Measurements on ZnS (P63mc) find a = 3.82, c = 6.26 Å (hexagonal). According to HSEsol, 2H-zinc sulphide has a lattice constant a of 3.791 Å and a length of lattice vector c of 6.209 Å.
At the AM05 level, Ba2V2Te2O11 (P21/m) shows a lattice constant a of 7.552 Å, a unit cell dimension b of 7.688 Å, a length of lattice vector c of 9.622 Å and a unit cell parameter beta of 93.91 deg.
Experiment gives Mn2O3 (Pbca) a = 9.412, b = 9.418, c = 9.423 Å (diffraction, on the paper's own axes). At the PBE0 level, α-manganese sesquioxide (No. 61) shows a lattice constant a of 9.408 Å, a unit cell dimension b of 9.460 Å and a length of lattice vector c of 9.364 Å.
In the lab, YMnO3 (P63cm) shows a = 6.142, c = 11.401 Å (hexagonal ferroelectric, 293 K, powder neutron diffraction). According to DFT (PBEsol), h-yttrium manganite (No. 185) has a lattice constant a of 6.053 Å and a length of lattice vector c of 11.409 Å.